{"compound": "TlTaF6", "space_group": "R-3m, #166", "system": "neutral native F interstitial, 24-atom supercell", "method": "DFT (PBEsol)", "total spin moment per cell [μB]": 1, "maximum local spin moment [μB]": 0.454}
{"compound": "C49 TiSi2", "space_group": "Cmcm", "method": "DFT (PBEsol)", "atomic volume [A^3/atom]": 13.9, "experiment": "TiSi2 (Fddd): volume = 14.14 Å³/atom (diffraction)"}
{"compound": "Ta5Mo", "space_group": "Cmmm, #65", "system": "(010) surface plane, t_film = 6.9 Å", "method": "hybrid DFT (HSE06)", "calculated energy band gap [eV]": 0.00}
{"compound": "In9Sn2Bi", "space_group": "P4/mmm", "system": "neutral Sn-on-In antisite (site 1 of 4), 24-atom cell", "method": "DFT (LDA)", "density of states N(E) averaged over approximately EF ± 0.4 eV [states/eV per atom]": 0.504}
{"compound": "La2AsSe", "space_group": "P4/mmm, #123", "system": "neutral native Se interstitial, 32-atom cell, μi = μi(pure element)", "method": "hybrid DFT (HSE06)", "remark": "doubtful: it includes the strain energy of another functional's geometry", "energy of formation [eV]": 0.87}
{"compound": "ordered ZnS0.375Te0.625", "space_group": "Pm, #6", "system": "Cu substitutional on Zn (site 6 of 8), 1 in every 16 substituted", "method": "hybrid DFT (HSE06)", "substitution energy [eV]": 1.32}
{"compound": "Al5As3Sb2", "space_group": "Cm", "system": "Si substituting for As (site 1 of 2), 1 in 15", "method": "LAK", "remark": "doubtful: it includes the strain energy of another functional's geometry", "substitution energy [eV]": 1.92}
{"compound": "K2Li4AsSb", "space_group": "Pmm2", "system": "Ge substituting for Sb, 1 in 4", "method": "DD-PBE0", "calculated occupied-unoccupied gap [eV]": 0.819, "total spin moment per cell [μB]": 1, "maximum local spin moment [μB]": 0.304}
{"compound": "FrNbOBr4", "space_group": "C2, #5", "system": "S substitutional on O, 1 in every 5 substituted", "method": "DFT (r2SCAN)", "lattice parameter b [Å]": 4.367, "c [Å]": 8.495, "mean nearest-neighbor distance dNN of the dopant site [Å]": 2.168, "per-atom volume change ΔV/V0 [%]": 3.834}
{"compound": "Al2AsBi", "space_group": "I-42d", "method": "MS0", "remark": "doubtful: it includes the strain energy of another functional's geometry", "ΔHf [eV atom⁻¹]": -0.28}
{"compound": "Cr3PdN", "space_group": "Pm-3m, #221", "system": "O substitutional on N, with 25% oxygen", "method": "PBEsol+DMFT", "remark": "not the ground state", "maximum long-time d-shell magnetic moment in the paramagnetic phase [μB]": 1.298, "largest equal-time local magnetic moment of any d shell [μB]": 2.432}
{"compound": "La4PtSeS2", "space_group": "P2/m, #10", "system": "Te substitutional on Se, 1 in every 4 substituted", "method": "optB88-vdW", "remark": "doubtful: it includes the strain energy of another functional's geometry", "substitution energy [eV]": 1.18}
{"compound": "Al2SiS", "space_group": "I-42d", "system": "(110) surface, 7.8 Å film", "method": "DFT (PBEsol)", "γ_surf [J/m2]": 0.78}
{"compound": "CsBeCuS2", "space_group": "Cmme", "system": "Mg substituting for Be, 1 in 8", "method": "hybrid DFT (HSE06)", "remark": "doubtful: it includes the strain energy of another functional's geometry", "substitution energy [eV]": -0.75}
{"compound": "PtSSe", "system": "free-standing 2D crystal", "method": "r²SCAN+D3(BJ)", "remark": "doubtful", "VBM depth below vacuum [eV]": 6.02}
{"compound": "K2CuNbSe4", "space_group": "Fddd", "system": "(010) surface, 16.7 Å film", "method": "DFT (PBEsol)", "VBM depth below vacuum [eV]": 4.63}
{"compound": "TaCo2Al", "space_group": "Fm-3m", "system": "Re substituting for Ta, 1 in 8", "method": "DFT (PBEsol)", "density of states N(E) averaged over approximately EF ± 0.4 eV [states/eV per atom]": 0.655, "DOS spin polarization near EF [%]": -17.22, "total spin moment per cell [μB]": 16.48, "maximum local spin moment [μB]": 1.066}
{"compound": "ScVIr6", "space_group": "P4/mmm, #123", "method": "DFT (r2SCAN)", "atomic volume [A^3/atom]": 14.5}
{"compound": "Cr5Fe3", "space_group": "Cmmm, #65", "system": "(010) surface plane, t_film = 9.9 Å", "method": "DFT (r2SCAN)", "remark": "doubtful: the reference from which the result counts may be unsound", "γ_surf [J/m2]": 2.05}
{"compound": "bismuth oxyselenide (Bi2O2Se)", "space_group": "C2/c, #15", "method": "hybrid DFT (HSE06)", "calculated direct gap Eg,dir [eV]": 2.165}
{"compound": "NbRhPtCu", "space_group": "I-4m2", "system": "(100) surface, 3.9 Å film", "method": "r²SCAN+D3(BJ)+SOC", "remark": "doubtful: it includes the strain energy of another functional's geometry", "γ_surf [J/m2]": 2.96}
{"compound": "ordered Hf0.125Zr0.375Ti0.5N", "space_group": "R3m, #160", "method": "hybrid DFT (HSE06)", "ΔHf [eV atom⁻¹]": -1.78}
{"compound": "Y4PtIn3", "system": "(110) film, about 10 Å thick (on the ordered crystal's own axes), with Lu for the outermost Y", "method": "DFT (PBEsol)", "mean nearest-neighbour (NN) spacing [Å]": 3.033, "thickness between the outermost atoms [Å]": 7.516, "minimum distance d_min from a substitution site to any atom in the rest of the slab [Å]": 2.810}
{"compound": "V3C2", "space_group": "R-3c, #167", "system": "neutral vacant C site, 40-atom supercell", "method": "DFT (PBEsol)", "density of states N(E) averaged over approximately EF ± 0.4 eV [states/eV per atom]": 0.576}